{"compound": "SrTeO3", "space_group": "R3c", "method": "DD-r²SCANH with spin-orbit coupling", "excess of the least direct gap over the band gap by DD-r2SCANH [eV]": 0.00}
{"compound": "Na2LiAg3Bi2", "space_group": "P6/mmm", "method": "r²SCAN+rVV10", "volume [Å³ per atom]": 32.8}
{"compound": "Sr3PbO4", "space_group": "Fmm2", "method": "r2SCAN", "magnetic moment [μB per atom]": 0.00}
{"compound": "Ba2SnS3F2", "space_group": "Pnma", "method": "HSE06", "calculated least direct gap [eV]": 3.46}
{"compound": "Y2CuSi3", "space_group": "P-6m2", "method": "PBEsol", "phonon-limited resistivity at 300 K [μΩ cm]": 21.6}
{"compound": "CuAs2", "space_group": "Pa-3", "method": "r2SCAN", "width of the hyperbolic range of photon energy [eV]": 0.00, "chroma C*": 4, "lightness L*": 85, "redness a*": 2, "yellowness b*": -4, "least plasma energy over polarisations [eV]": 5.13}
{"compound": "LaF3", "space_group": "P63cm", "method": "HSE06", "calculated least direct gap [eV]": 9.78, "measured": "LaF3 (P-3c1): band gap 11.2 eV (at an unstated temperature)"}
{"compound": "ZrCo2B2", "space_group": "I4/mmm", "method": "r2SCAN", "density [g/cm³]": 7.50, "energy above competing phases [meV/atom]": 25, "cohesive energy [eV/atom]": 6.12, "states at Fermi level [per eV per atom]": 0.34}
{"compound": "Cs2TlIrBr6", "space_group": "Fm-3m", "method": "PBEsol", "formation energy [eV per atom]": -1.00}
{"compound": "Ba2AsBr", "space_group": "R-3m", "method": "r²SCAN+rVV10", "change of the mean refractive index with pressure [10⁻³ per GPa]": 36.07, "largest stress-optic coefficient [per TPa]": 14.68, "largest acousto-optic figure of merit for longitudinal sound [10⁻¹⁵ s³/kg]": 81.4}
{"compound": "Na2PdS2", "space_group": "Immm", "method": "r2SCAN", "electronic permittivity": 6.29}
{"compound": "PaPt5Si", "space_group": "P4/mmm", "method": "PBEsol", "density [g/cm³]": 17.62, "states at Fermi level [per eV per atom]": 0.54}
{"compound": "NaSi2BO6", "space_group": "P43", "method": "r2SCAN", "calculated least direct gap [eV]": 6.01}
{"compound": "NaMg2Pd2Pt", "space_group": "P4/mmm", "system": "compare: mixture", "method": "LDA", "volume in LDA [Å³ per atom]": 15.63, "formation energy in LDA [eV per atom]": -0.542}
{"compound": "Ti3O2S4", "space_group": "C2/m", "method": "r2SCAN", "volume [Å³ per atom]": 18.5}
{"compound": "LiNiGa2", "space_group": "Fm-3m", "method": "phonons alone in PBEsol, at 300 K", "mean free path of electrons at 300 K [nm]": 14.3}
{"compound": "BeCO3", "space_group": "R-3c", "method": "HSE06", "formation energy [eV per atom]": -1.70, "measured": "BeCO3 (phase not stated): formation enthalpy -245 kcal/mol, or -2.12 eV/atom (298.15 K)"}
{"compound": "TiPd3", "space_group": "P63/mmc", "method": "r2SCAN", "share of sunlight that a flat surface absorbs [%]": 38, "plasmonic quality −ε1/ε2 at 633 nm": 0.00, "reflectance at 633 nm [%]": 63, "transmittance of daylight through a film 10 nm thick [%]": 11, "contrast of the reflectance between polarisations at 633 nm [points]": 1, "ratio of the second-greatest to the greatest of the three principal plasma energies": 0.88}
{"compound": "Ba2BiNbO6", "space_group": "R-3", "method": "HSE06", "calculated least direct gap [eV]": 3.18, "measured": "Ba2BiNbO6 (double perovskite, R-3): smallest direct gap 3.24 eV (film, UV-vis transmission and reflection)"}
{"compound": "RbTl2Cr3O12", "space_group": "C2/m", "method": "r2SCAN", "change of the mean refractive index with pressure [10⁻³ per GPa]": 43.08, "largest Brillouin figure n⁷p²/ρv [10⁻⁹ m² s/kg]": 717.6}
{"compound": "Zn2SeCl2", "space_group": "I-4m2", "method": "DD-RSH-CAM with spin-orbit coupling", "calculated excess of the least direct gap over the band gap by DD-RSH-CAM [eV]": 0.00}
{"compound": "K2BeZnAs2", "space_group": "Pmmn", "method": "HSE06", "calculated least direct gap [eV]": 1.54}
{"compound": "Ba(SeCN)2", "space_group": "C2/c", "method": "r²SCAN, of the electrons alone, at long wavelengths", "birefringence": 0.311, "refractive index": 1.871}
{"compound": "CaGa2Ge2O8", "space_group": "P-1", "method": "r2SCAN", "formation energy [eV per atom]": -2.14}